Simulation summary

| compound | symmetry | system | theory | remark | result | experiment |
|---|---|---|---|---|---|---|
| CdZn₄S₅ | R3m | +1.5% [0001] uniaxial strain | PET-MAD-S 1.6 (machine-learned potential) | - | energy relative to the unstrained cell 1.693 meV/atom; uniaxial stress, positive in tension 1.726 GPa | - |
| Fe2PtNi | P2/m | - | DFT (PBEsol) | - | volume 12.2 Å³/atom | - |
| RbZn₂BO₃Cl₂ | R32 | - | PBEsol+D3 | - | calculated band gap 3.79 eV | optical gap 6.25 eV (UV absorption edge) |
| FeAsS | P2₁/c | - | GW (G0W0@PBE) | - | calculated smallest direct gap 1.093 eV | band gap 0.78 eV |
| W3Ag | P2/m | +0.5% biaxial strain in the (001) plane | DFT (PBE) | - | lattice constant a 2.714 Å; lattice constant b 4.573 Å; lattice constant c 5.404 Å; density 16.58 g/cm³; mean distance to the nearest neighbour 2.711 Å; shortest distance from Ag to its first shell of neighbours 2.714 Å | - |
| HfN | F4̄3m | biaxial ε∥ = -2.4%, (001) plane | DFT (PBEsol) | - | density 11.37 g/cm³; mean distance to the nearest neighbour 2.091 Å; shortest distance from Hf to its first shell of neighbours 2.091 Å; longest distance from Hf to its first shell of neighbours 2.091 Å; strain normal to the (001) plane 2.456 % | unstrained HfN (Fm-3m): density 14 g/cm³ (theoretical density) |
| AgCu3OS | R3m | - | MACE-MPA-0 (machine-learned potential) | doubtful: it relaxed to a cell whose proportions differ from the given one's by over 8%; without LO-TO splitting | highest zone-center phonon frequency 497 cm-1 | - |
| kesterite-type Cu₂ZnSnSe₄ | - | (001) plane strained biaxially by -2.25%, remaining dimensions unchanged | r2SCAN meta-GGA | - | mean distance to the nearest neighbour 2.403 Å; shortest distance from Sn to its first shell of neighbours 2.554 Å; longest distance from Sn to its first shell of neighbours 2.554 Å | - |
| Li₂MgSnGe₂ | R3m | biaxial ε∥ = -0.8%, (0001) plane | optB88-vdW | - | calculated band gap 0.00 eV | - |
| Cu₃IBr₂ | P3̄m1 | - | DFT (PBE) | - | formation energy -0.08 eV/atom | - |
| hexagonal YAlO₃ | - | - | DFT-LDA | doubtful: it includes the strain energy of another functional's geometry | formation energy -3.62 eV/atom | YAlO3 (perovskite, Pnma): formation enthalpy -1813.4 kJ/mol (298 K) |
| Cu₆ZnGe | P6̄m2 | +2% [0001] uniaxial strain | DFT (PBEsol) | - | volume 12.1 Å³/atom | - |
| Ge₂BiSb₃Te₈ | Cm | -2.4% [100] uniaxial strain | MACE-MPA-0 (machine-learned potential) | - | volume 33.8 Å³/atom | - |
| Mg₂CdZnTe₄ | Cm | - | MACE-MPA-0 (machine-learned potential) | - | volume 34.0 Å³/atom | - |
| B1 MgSe | - | - | PET-MAD-S 1.6 (machine-learned potential) | - | elastic Debye temperature 402.3 K | - |
| Ba2CoSi2O7 | P-421m | +1.5% shear strain between [110] and [001] | DFT (PBEsol) | - | net magnetic moment 0.25 μB/atom | - |